Na4Al3Ge3O12Cl (P-43n): theory against experiment

Volume. Calculations give 16.01 Å³/atom with r²SCAN. Experiment gives 16.08 Å³/atom (diffraction).